Simulation summary

| compound | symmetry | system | theory | remark | result | observed |
|---|---|---|---|---|---|---|
| Mg5ZnSe3Te3 | P3m1 | - | PET-MAD-S 1.6 (machine-learned potential) | - | bulk modulus B 43 GPa | - |
| C6H8N10O10 | P-1 | at 3 GPa | HISS | - | calculated energy band gap 3.73 eV | - |
| Au3Ni4In2 | C2/m | biaxially strained by -1% in the (001) plane | PET-OMAD-S (machine-learned potential) | - | volume per atom 14.4 A^3/atom | - |
| BaZn2O3 | Immm | - | PBEsol | - | harmonic average of the effective mass of holes over crystal directions 0.902 m₀; G_VRH 54.30 GPa; Hill Young's modulus EH 142.5 GPa; Voigt-Reuss-Hill Poisson ratio ν_VRH 0.312; longitudinal wave velocity of the polycrystalline aggregate 5.448 km/s | - |
| CaO2 | I41/amd | - | HSE06 | doubtful: it includes the strain energy of another functional's geometry | ΔEf -1.05 eV per atom | CaO2 (I4/mmm): formation enthalpy = -659.4 kJ/mol (298 K) |
| Ti4N3 | I4/mmm | - | r2SCAN | - | reflectance R at λ = 589 nm 56.37 %; real refractive index (589 nm) 2.576; optical constant k at λ = 589 nm 3.290; real refractive index (193 nm) 2.022; optical constant k at λ = 193 nm 1.727 | - |
| VReSe4 | Cm | at 6 GPa | r²SCAN+D3(BJ) | - | volume per atom 18.3 A^3/atom | - |
| V4Pd4AgAu3 | C2 | biaxially strained by +1% in the (001) plane | MACE-MPA-0 (machine-learned potential) | - | volume per atom 15.6 A^3/atom | - |
| CsCaP | P4/nmm | - | r2SCAN | - | ΔEf -0.98 eV per atom | - |
| Zr2Co3Ni | R-3m | - | r2SCAN | - | ΔEf -0.21 eV per atom | - |
| o-HfO2 | Pca21 | - | r2SCAN | - | Debye temperature from elastic constants 507.7 K | HfO2 (P21/c): Debye temperature = 484 K (polycrystal, from elastic constants, from sonic-resonance elastic moduli) |
| HgAsSb | P3m1 | +2% biaxial strain in the (0001) plane, other dimensions held | mBEEF | - | average in-plane stress (σxx + σyy)/2 (tensile > 0) 0.760 GPa | - |
| wolframite-type MnMoO4 | P2/c | -0.75% biaxial strain in the (001) plane | MS-PBEl | - | volume per atom 11.4 A^3/atom | unstrained MnMoO4 (C2/m): volume = 14.23 Å³/atom (diffraction) |
| Y4SeO2 | R-3m | biaxially strained by +1% in the (11-20) plane | r²SCAN+SOC | - | average DOS within approximately ±0.2 eV of the Fermi level 0.434 states/eV per atom | - |
| Zr2PtIr3Si4 | P-4m2 | - | HSE06 | - | average DOS within approximately ±0.2 eV of the Fermi level 0.248 states/eV per atom; G_VRH 73.15 GPa; Hill Young's modulus EH 198.2 GPa; elastic modulus C11 300.9 GPa; elastic modulus C12 174.8 GPa; elastic modulus C13 199.4 GPa | - |
| CaEuFe4Si4 | Cmmm | biaxially strained by -2% in the (010) plane | SCAN+rVV10 | doubtful: the average over energy may be far from the value at the Fermi level itself, and can even change the other way | average DOS within approximately ±0.2 eV of the Fermi level 0.915 states/eV per atom | - |
| AlGa3S4Br4 | Cm | on the lattice of AlGa3S4I4 | EV93 | - | average electron effective mass 0.54 m₀ | - |
| CdH12TeO9 | R3 | at 3 GPa | WC | - | calculated energy band gap 4.42 eV | - |
| Hg4PbTe5 | R-3m | on the lattice of Cd4PbTe5 | HSE06 | - | calculated energy band gap 0.00 eV | - |
| La2Rh3Hg | R-3m | - | HSE06 | - | calculated energy band gap 0.00 eV | - |
| TaNbIr | Fmmm | - | PBEsol | - | Debye temperature from elastic constants 302.1 K | - |
| Co4PdCu | P-6 | uniaxial [11-20] strain of +0.8% | PBEsol | - | average DOS within approximately ±0.2 eV of the Fermi level 0.920 states/eV per atom; spin polarization near EF -68.76 %; maximum site-projected spin moment 1.771 μ_B; strain energy Es 0.496 meV atom⁻¹; σ (uniaxial, tension positive) 1.746 GPa | - |
| In2H2FBr3 | P3m1 | - | HSE06+D3 | - | calculated minimum direct band gap 2.552 eV | - |
| ZrTi2Si2 | P4/mbm | -3% uniaxial strain along [001] | PET-OMat-S (machine-learned potential) | - | volume per atom 16.1 A^3/atom | - |
| AuRhO2 | R-3m | - | SCAN0 | - | strong-absorption onset (α = 10 μm⁻¹) 3.468 eV; reflectance R at λ = 589 nm 25.85 %; real refractive index (589 nm) 3.068; optical constant k at λ = 589 nm 0.000; real refractive index (193 nm) 2.360; optical constant k at λ = 193 nm 2.269 | - |
| La6CoSn2 | P-62m | - | HSE06 | - | calculated energy band gap 0.00 eV | - |
| Hg3Be2Se4Te | R3m | - | PBEsol | - | density 7.104 g cm⁻³; average nearest-neighbour interatomic distance 2.452 Å; lattice parameter a 4.068 Å; lattice parameter c 52.04 Å; average nearest-neighbor distance at the 4-coordinate Hg site 2.646 Å | - |
| MgIn4Sb4S | R3m | - | HSE06 | - | calculated minimum direct band gap 0.429 eV | - |
| CoPdAs | F-43m | - | RPA@r²SCAN | - | ΔEf -0.11 eV per atom | - |
| C18H16Cl2N4Pd | P-1 | at 2 GPa | EV93 | doubtful | harmonic average of the effective mass of holes over crystal directions 6.293 m₀ | - |
| PdFeOTe | Pmmn | parallel spins | PBEsol | - | volume per atom 15.5 A^3/atom | - |
| Cu3NbTe4 | I-42m | - | PBEsol | without LO-TO splitting | highest optical phonon frequency at Γ 241 cm⁻¹ | - |